formula  symmetry  method  volume per atom [Å³/atom]  experiment
Y4PtIn  F-43m  r²SCAN  27  -
Nb2AuAl3  #123  r²SCAN  16  -
ScNb2O6  #136  r²SCAN0  12  -
Sb2Te2S  #166  HSE06+D3  28  -
TmTaB4  #55  r²SCAN  11  -
Sc2InS  #166  r²SCAN+rVV10  21  -
Ba2HfO4  #139  B3LYP  17  -
Tb5Ru2O12  #12  r²SCAN  13  -
Sr4GeN4  C2/c  r²SCAN  18  -
Ag2CuPTe4  Pmn21  HSEsol  28  -
stolzite (PbWO4)  -  r²SCANh  15  volume = 14.89 Å³/atom (diffraction)
ZnAl2Se4  I-4  r²SCAN  24  volume = 23.58 Å³/atom (diffraction)
Cd3Zr2O7  #36  HSE06  13  -
YAlO3  Pnma  r²SCAN  10  YAlO3 (P63/mmc): volume = 12.34 Å³/atom (diffraction)
Ra3WO6  Fm-3m  r²SCAN  18  -
hexagonal Sc3In  #194  r²SCAN  23  volume = 23.13 Å³/atom (diffraction)
MgBeGe2As4  #82  r²SCAN+rVV10  22  -
Ti4ZnBi2  #140  PBEsol  19  -
TiGeO4  #109  HSE06  10  -
Fe3Sn7  #229  r²SCAN  21  -
CuGaSnSe4  #82  HSE06  25  -
RbLaO2  #166  r²SCAN  20  volume = 19.82 Å³/atom (diffraction)
ScRu2B3  #63  PBEsol  10  -
Bi4InTe7  #164  r²SCAN+rVV10  34  -